DFT results

## CdCaC2O6 (space group R-3), constrained to the CaMgC2O6 lattice
MS1 results
calculated bandgap energy: 4.7 eV

## LaCu5 (space group F-43m)
BEEF-vdW results
calculated bandgap energy: 0.0 eV
observed: LaCu5 (Haucke compound, P6/mmm): band gap 0 eV (a metal, no gap)

## C8H18N2O4 (space group C2/m)
GW (G0W0@r2SCAN) results
calculated bandgap energy: 8.3 eV

## LuHI2 (space group P63/mmc), uniaxial strain ∥ [11-20]: +1.6%, transverse dimensions constant
r2SCAN+D3(BJ) results
calculated bandgap energy: 3.2 eV

## Sb4As2SeS2 (space group P1), Cm order
HSE06 results
calculated bandgap energy: 0.0 eV

## MnAl (space group Pm-3m), +2.4% biaxial strain in the (001) plane
HSE06 results
calculated bandgap energy: 0.0 eV

## brannerite-type zinc metavanadate (space group C2/m), (010) in-plane biaxial strain of +3%, no out-of-plane cell relaxation
r2SCAN0 results
calculated bandgap energy: 4.7 eV
observed: unstrained ZnV2O6 (C2/m): band gap 2.09 eV (powder, diffuse reflectance)

## CoSrNaH6 (space group F-43m)
WC results
calculated bandgap energy: 1.9 eV

## SnAu2MgS4 (space group I-42m)
HSE06 results
calculated bandgap energy: 0.6 eV

## ZnSb2 (space group P-3m1), constrained to the CdSb2 lattice
HSEsol results
calculated bandgap energy: 0.0 eV

## Fe2YLaCSi2 (space group Cm), uniaxial strain ∥ [010]: +2.4%, transverse dimensions constant
HSE06 results
calculated bandgap energy: 0.0 eV

## Sc2SeO5 (space group Aem2)
HSE06+D3(BJ) results
calculated bandgap energy: 4.9 eV

## ordered Sn0.5Ge0.5Se0.25S0.25Te0.5 (space group Pm), at 2 gigapascals
WC results
calculated bandgap energy: 0.2 eV

## SnWO4 (space group Pnna), applied [001]–[100] shear of +1.5%
HSE06 results
calculated bandgap energy: 2.2 eV
observed: unstrained SnWO4 (α, Pnna): band gap 1.7 eV (approximate)

## CrMgRbCsH6 (space group P3m1), (10-10)-layered antiferromagnetic order
TASK results
calculated bandgap energy: 1.0 eV

## Rb2Cu2TiS4 (space group P42/mcm), +1% biaxial strain in the (001) plane
WC results
calculated bandgap energy: 1.7 eV
observed: unstrained Rb2Cu2TiS4 (P42/mcm): band gap 2.19 eV (optical absorption)